Computed values

Nb2MoIr (Fm-3m) by r²SCAN (remark: without LO-TO splitting) -> top zone-centre optical mode 218 cm^-1
La2Mn2O5 (Pbam) by MACE-MPA-0 (machine-learned potential) (remark: doubtful: it relaxed to a cell whose proportions differ from the given one's by over 8%; without LO-TO splitting) -> top zone-centre optical mode 469 cm^-1
Y3FeMg5 (P-62m) by GGA-PBEsol (remark: not the ground state; without LO-TO splitting) -> top zone-centre optical mode 259 cm^-1
CO2 (carbon dioxide) (P42/mnm), at 1 GPa by DFT-LDA (remark: without LO-TO splitting) -> top zone-centre optical mode 2391 cm^-1 [expt.: CO2 (alpha-CO2 (cubic), Pa-3): highest zone-centre phonon = 2344 cm⁻¹ (film, 65 K, infrared transmission spectroscopy)]
EuCu2Al (R-3m) by HSE (remark: without LO-TO splitting) -> top zone-centre optical mode 307 cm^-1
Li2HCl (R-3m) by GGA-PBEsol (remark: without LO-TO splitting) -> top zone-centre optical mode 752 cm^-1
dolomite (CaMgC2O6), +1.6% uniaxial strain along [11-20] by r²SCAN (remark: without LO-TO splitting) -> top zone-centre optical mode 1451 cm^-1 [expt.: unstrained CaMgC2O6 (R-3): highest zone-centre phonon = 1441 cm⁻¹ (295 K, Raman)]
Ti4RuPt (P4/mmm) by MACE-MPA-0 (machine-learned potential) (remark: without LO-TO splitting) -> top zone-centre optical mode 322 cm^-1
AlMoN2 (Pmma) by MACE-MPA-0 (machine-learned potential) (remark: without LO-TO splitting) -> top zone-centre optical mode 616 cm^-1
YWF6 (Fm-3m) by GGA-PBEsol (remark: without LO-TO splitting) -> top zone-centre optical mode 607 cm^-1
HfZr4Hg (P4/mmm) by PET-OMat-S (machine-learned potential) (remark: without LO-TO splitting) -> top zone-centre optical mode 167 cm^-1
Cd2Bi2O7 (C2/m) by SevenNet-0 (machine-learned potential) (remark: without LO-TO splitting) -> top zone-centre optical mode 629 cm^-1
Sr2HfTiO6 (P4mm) by MACE-MPA-0 (machine-learned potential) (remark: without LO-TO splitting) -> top zone-centre optical mode 783 cm^-1
Mg2Y3 (P4/mmm) by MEAM (force field) (remark: without LO-TO splitting) -> top zone-centre optical mode 195 cm^-1
KAuCl4 (C2/c) by MACE-MPA-0 (machine-learned potential) (remark: without LO-TO splitting) -> top zone-centre optical mode 337 cm^-1
Ba2BiAsO6 (Fm-3m) by r²SCAN (remark: without LO-TO splitting) -> top zone-centre optical mode 694 cm^-1
RbZnCoH6 (P312) by DFT-LDA (remark: without LO-TO splitting) -> top zone-centre optical mode 1956 cm^-1
AlIn2N3 (Cmc21) by GGA-PBEsol (remark: without LO-TO splitting) -> top zone-centre optical mode 683 cm^-1
BaCaP (P4/nmm) by PBEsol+D3(BJ) (remark: without LO-TO splitting) -> top zone-centre optical mode 258 cm^-1
VCrP (P-31m) by GGA-PBEsol (remark: without LO-TO splitting) -> top zone-centre optical mode 491 cm^-1
L10 FePt (P4/mmm) by MACE-MPA-0 (machine-learned potential) (remark: without LO-TO splitting) -> top zone-centre optical mode 198 cm^-1
CuMnZrS4 (Imma) by PET-OMat-S (machine-learned potential) (remark: without LO-TO splitting) -> top zone-centre optical mode 366 cm^-1
PbFI, sheet, -1% uniaxial strain in its plane, at right angles to a shortest lattice vector by DFT-LDA (remark: without LO-TO splitting) -> top zone-centre optical mode 352 cm^-1
CaZrO3 (calcium zirconate) (P4/mbm) by GGA-PBEsol (remark: without LO-TO splitting) -> top zone-centre optical mode 755 cm^-1
ordered Cd0.5Zn0.5Te (R3m), -3% biaxial strain in the (0001) plane, other dimensions held by PET-OMat-S (machine-learned potential) (remark: without LO-TO splitting) -> top zone-centre optical mode 178 cm^-1
SnCd3Se4 (I4/mmm) by PET-OMat-S (machine-learned potential) (remark: without LO-TO splitting) -> top zone-centre optical mode 137 cm^-1
Ti2MoCo6Ni3 (R3m) by GGA-PBEsol (remark: without LO-TO splitting) -> top zone-centre optical mode 308 cm^-1
CsY2F7 (Cmmm) by SevenNet-l3i5 (machine-learned potential) (remark: without LO-TO splitting) -> top zone-centre optical mode 474 cm^-1
Zr4SnC2Sb (P-6m2) by PET-OMat-S (machine-learned potential) (remark: without LO-TO splitting) -> top zone-centre optical mode 542 cm^-1
LiCaBN2 (I-4m2) by AM05+U (remark: without LO-TO splitting) -> top zone-centre optical mode 1675 cm^-1
Ti2RhAl5 (C2/m) by GGA-PBEsol (remark: without LO-TO splitting) -> top zone-centre optical mode 397 cm^-1
BaCa2Sn (Cmcm) by MACE-MPA-0 (machine-learned potential) (remark: doubtful: it relaxed to a cell whose proportions differ from the given one's by over 8%; without LO-TO splitting) -> top zone-centre optical mode 152 cm^-1